Crystal & Symmetry & System & measured & Method & Remark & Result \\
\hline
monoclinic Sc-Pd-In compound ScPdIn$_{2}$ & No. 12 & - & - & DFT-HSE06 & - & theoretical band gap 0.0 eV \\
orthorhombic hafnium palladium nickel silicide (Hf$_{3}$PdNiSi$_{3}$) & No. 38 & neutral antisite Si on the Pd sublattice, 48-atom supercell & - & DFT-r2SCAN & - & mean outward shift of the defect site's first shell of neighbours -0.010 Å; largest shift of a host atom 0.171 Å \\
tetragonal Pt-Ni-Zn compound Pt$_{2}$NiZn & No. 139 & - & - & DFT-PBEsol & - & volume 13 Å³/atom \\
VIr5 & Cmmm & (100) surface, 3.8 Å film & - & vdW-DF-C09 & - & density of states within about 0.2 eV of the Fermi level 1.589 states/eV per atom \\
chalcopyrite ZnSnAs$_{2}$ & - & Ge-for-As substitution, sublattice concentration 1/16 & - & DFT-PBEsol & - & substitution energy 0.9 eV \\
monoclinic Rb$_{4}$In$_{4}$PoTe$_{3}$ & No. 8 & - & - & DFT-HSE06 & - & theoretical band gap 0.0 eV \\
monoclinic calcium lead bromide (CaPb$_{2}$Br$_{6}$) & No. 12 & 2D sheet, 2L & - & MS1 & - & electron affinity 3.5 eV \\
tetragonal lanthanum ruthenium indium boride (LaRu$_{2}$In$_{2}$B) & No. 123 & - & - & DFT-r2SCAN & - & lattice constant a 4.307 Å; lattice constant c 6.057 Å \\
monoclinic TiSnSe$_{2}$Te$_{2}$ & No. 10 & neutral antisite Sn on the Ti sublattice, 24-atom supercell & - & r2SCAN+D3(BJ) & - & mean outward shift of the defect site's first shell of neighbours 0.125 Å; largest shift of a host atom 0.176 Å \\
monoclinic Ca-Pd-In compound Ca$_{4}$PdIn(001) surface & No. 15 & slab thickness = 5.6 Å & - & DFT-HSE06 & - & theoretical band gap 0.0 eV \\
trigonal Ru-Ni-Cu compound RuNi$_{3}$Cu$_{2}$(11-20) surface & No. 156 & slab thickness = 3.8 Å & - & DFT-PBEsol & - & density of states within about 0.2 eV of the Fermi level 1.425 states/eV per atom; spin polarisation near the Fermi level -48.66 %; largest spin moment on one atom 0.775 μB \\
rhombohedral indium telluride (In$_{7}$Te$_{10}$) & No. 155 & Mo-for-In substitution (site 1 of 3), sublattice concentration 1/14 & - & vdW-DF2 & doubtful: it includes the strain energy of another functional's geometry & substitution energy 2.6 eV \\
orthorhombic cobalt germanide (Co$_{5}$Ge) & No. 65 & - & - & HSE12 & - & density of states within about 0.4 eV of the Fermi level 0.299 states/eV per atom; spin polarisation near the Fermi level -26.56 %; largest spin moment on one atom 1.857 μB \\
tetragonal rhodium zinc antimonide (Rh$_{4}$Zn$_{3}$Sb) & No. 139 & neutral Zn vacancy (next to 8 Rh, 1 Sb and 5 Zn), 32-atom supercell & - & DFT-r2SCAN & - & mean outward shift of the defect site's first shell of neighbours -0.021 Å; largest shift of a host atom 0.088 Å \\
tetragonal barium copper antimonide (BaCu$_{2}$Sb$_{2}$) & No. 129 & neutral Ba vacancy, relative to the pure elements, supercell of 30 atoms & - & r2SCAN+SOC & doubtful: it includes the strain energy of another functional's geometry & formation energy 4.0 eV \\
monoclinic gallium selenide (Ga$_{2}$Se$_{3}$) & No. 12 & neutral Se vacancy (site 3 of 3), 30-atom simulation cell, Ga-rich chemical potentials & - & HSE06+D3(BJ) & doubtful: it includes the strain energy of another functional's geometry & formation energy 0.7 eV \\
W2Fe3Al2 & R3m & Co substituting for Fe (site 3 of 3), 1 in 12 & - & DFT-r2SCAN & doubtful: the moment doesn't fit the electron count, so bands are partly filled on this k-mesh & net spin moment of the cell 0.778 μB; largest spin moment on one atom 1.274 μB \\
cubic BaZrO$_{3}$ & - & - & volume = 14.73 Å³/atom (diffraction) & DFT-HSE06 & - & volume 15 Å³/atom \\
AgCu3Ni2Sn2 & R-3m & (11-20) surface, 10.7 Å film & - & DFT-r2SCAN & - & theoretical band gap 0.0 eV \\
triclinic niobium tungsten oxide (Nb$_{3}$WO$_{6}$) & No. 1 & - & - & DFT-PBEsol & doubtful: it relaxed to a cell whose proportions differ from the given one's by over 8% & density of states within about 0.4 eV of the Fermi level 0.611 states/eV per atom \\
monoclinic In$_{3}$Au$_{2}$Sb$_{3}$P$_{2}$ & No. 12 & - & - & DFT-PBEsol & - & density of states within about 0.4 eV of the Fermi level 0.460 states/eV per atom \\
monoclinic tungsten tin sulfide (WSnS$_{4}$) & No. 8 & - & - & rVV10 & - & volume 22 Å³/atom \\
monoclinic hafnium molybdenum silicide (Hf$_{2}$Mo$_{3}$Si$_{4}$) & No. 14 & (010) facet, slab thickness = 10.0 Å & - & DFT-HSE06 & - & theoretical band gap 0.0 eV \\
orthorhombic Ni-Cu-Ga compound NiCuGa$_{4}$ & No. 69 & - & - & DFT-PBEsol & - & density of states within about 0.4 eV of the Fermi level 0.424 states/eV per atom \\
Eu-In compound EuIn$_{4}$ & - & (110)-oriented slab, thickness ≈ 9 Å & - & DFT-HSE06 & - & theoretical band gap 0.0 eV \\
PtNi2CuAl4 & P4mm & (110) surface, 6.2 Å film & - & SG4 & doubtful: it includes the strain energy of another functional's geometry & surface energy 1.6 J/m2 \\
monoclinic Ti$_{5}$V$_{3}$C$_{2}$N$_{2}$(010) surface & No. 8 & slab thickness = 6.8 Å & - & DFT (LDA) & doubtful: it includes the strain energy of another functional's geometry & surface energy 3.0 J/m2 \\
monoclinic In$_{8}$P$_{5}$Sb$_{3}$ & No. 6 & neutral antisite P on the Sb sublattice (site 2 of 3), 32-atom supercell & - & DFT-r2SCAN & - & mean outward shift of the defect site's first shell of neighbours -0.183 Å; largest shift of a host atom 0.209 Å \\
MgCdS2 & R3m & neutral S vacancy (next to 4 Mg), 32-atom cell, from the pure elements & - & DFT-PBEsol & - & formation energy 4.3 eV \\
Y2ScInN4 & C2/m & neutral Sc vacancy (site 1 of 2), 32-atom cell, from the pure elements & - & DFT-PBEsol & - & formation energy 9.1 eV \\
tetragonal BiTeS$_{2}$O & No. 129 & - & - & DFT-PBEsol & - & elastic constant C33 117.9 GPa; elastic constant C44 17.39 GPa; Poisson's ratio (Hill average) 0.339; longitudinal speed of sound in a polycrystal 4.112 km/s; transverse speed of sound in a polycrystal 2.027 km/s; elastic Debye temperature 248.4 K \\
orthorhombic LaFeO$_{3}$ & - & - & ordered moment = 4.6 μB (for Fe) & optB88-vdW & - & density of states within about 0.4 eV of the Fermi level 0.605 states/eV per atom; spin polarisation near the Fermi level -52.89 %; largest spin moment on one atom 3.234 μB \\